DFT results

Task: estimate the PET-OMAD-S (machine-learned potential) result for hexagonal ReB2 (uniaxially strained by +0.5% along [0001]).
Answer: volume per atom 9.0 Å³/atom
Experiment gives unstrained ReB2 (P63/mmc) a volume of 9.08 Å³/atom (diffraction).

Task: estimate the GGA-PBEsol result for Ga4As3Sb [P3m1].
Answer: density 5.383 g/cm^3, ⟨dNN⟩ 2.477 angstrom, lattice parameter a 4.072 angstrom, lattice parameter c 13.44 angstrom and avg. NN distance at the Ga site (4 neighbors) 2.503 angstrom

Task: estimate the GGA-PBEsol result for CuScS2 [P3m1, #156] (uniaxially strained by +0.8% along [0001]).
Answer: mean transverse strain ε_trans -0.213 %

Task: estimate the GGA-PBE result for AlCuAg2 [I-4m2, #119].
Answer: volume per atom 15.6 Å³/atom

Task: estimate the PBEsol on HSE06 bands + SOC result for GeSiC2 [P-4m2, #115] ((100)-plane biaxial strain: -1%) (remark: doubtful).
Answer: mean mobility of electrons over crystal directions at room temperature 1429 cm² V⁻¹ s⁻¹, electron mobility μn (avg. in strained plane, T = 300 K) 1607 cm² V⁻¹ s⁻¹, 300 K electron mobility, perpendicular to the plane of strain 1073 cm² V⁻¹ s⁻¹, orientation-averaged mobility of holes at room temperature 530.5 cm² V⁻¹ s⁻¹, mean mobility of holes parallel to the strained plane at room temperature 763.3 cm² V⁻¹ s⁻¹ and hole mobility perpendicular to the strained plane at room temperature 64.84 cm² V⁻¹ s⁻¹

Q: What does r²SCAN give for NiAl [P-6m2] (on the lattice of TiAl)?
A: The ⟨ρλ⟩ (orientational average) is 11.76 10⁻¹⁶ Ω m², the resistivity–mean free path product in the basal plane is 14.34 10⁻¹⁶ Ω m² and the product of resistivity and electron mean free path along the c direction is 8.639 10⁻¹⁶ Ω m².

Q: What does GGA-PBE give for CrB-type NiB?
A: The volume per atom is 8.1 Å³/atom.
When it is measured, the volume is 8.02 Å³/atom (diffraction).

Task: estimate the AM05 result for alpha-Hf ((0001)-plane biaxial strain: +1%).
Answer: volume per atom 21.8 Å³/atom
Experiment gives unstrained Hf (P63/mmc) a volume of 22.38 Å³/atom (diffraction).

Q: What does rigid-ion Morse (force field) give for Zn2MgO3 [I-4m2, #119] ((100)-plane biaxial strain: -1%)?
A: The volume per atom is 11.7 Å³/atom.

Task: estimate the WC result for fcc La [Fm-3m] (-1% biaxial strain in the (001) plane).
Answer: theoretical band-gap energy 0.00 eV
When unstrained La (fcc, Fm-3m) is measured, the band gap is 0 eV (a metal, no gap).

Q: What does GGA-PBEsol give for SrCP2 [R-3m] (remark: doubtful)?
A: The mean electronic dielectric constant ε∞ is 8.005 and the long-wavelength index of refraction (isotropic average) is 2.829.

Task: estimate the GGA-PBEsol result for Li2K2TeS [Imma, #74].
Answer: incompressibility 22 GPa

Q: What does LDA give for CoRuSi2 [P4/mmm, #123] (remark: without LO-TO splitting)?
A: The highest optical phonon frequency at Γ is 474 1/cm.

Task: estimate the PET-OMAD-S (machine-learned potential) result for A15 SnNb3 [Pm-3n, #223].
Answer: volume per atom 18.2 Å³/atom
As measured, it has a volume of 18.33 Å³/atom (diffraction).

Q: What does r²SCAN give for Sc2C [R-3m, #166] (remark: doubtful)?
A: The electron-phonon resistivity at 300 K is 53.6 uOhm cm.

Task: estimate the r²SCAN result for LiNCO [R3m, #160] (remark: doubtful).
Answer: hole effective mass (harmonic mean over directions) 1.998 mₑ